compound  space group  case  method  atomic volume [Å³ per atom]  measured
beryllium mercury sulfide BeHg3S4  P-43m  at a pressure of 0.5 GPa  DFT-LDA  21  -
Ta-Nb compound Ta4Nb7  P-1  at a pressure of 3 GPa  DFT (PBEsol)  17  -
zinc silicide Zn2Si  Fm-3m  -  PET-OMAD-S (machine-learned potential)  16  -
magnesium hafnium telluride MgHfTe2  P63/mmc  -  r2SCAN+rVV10  25  -
titanium zirconium ruthenium nitride Ti2ZrRuN4  P-6m2  at a pressure of 9 GPa  PET-MAD-S 1.6 (machine-learned potential)  10  -
L12 Cu3Au  -  -  DFT (PBEsol)  13  volume 13.08 Å³/atom (diffraction)
strontium molybdenum selenide Sr3MoSe6  C2/m  -  DFT (PBEsol)  28  -
Sr-Pd-Au-In compound Sr2PdAuIn4  Amm2  -  MACE-MPA-0 (machine-learned potential)  26  -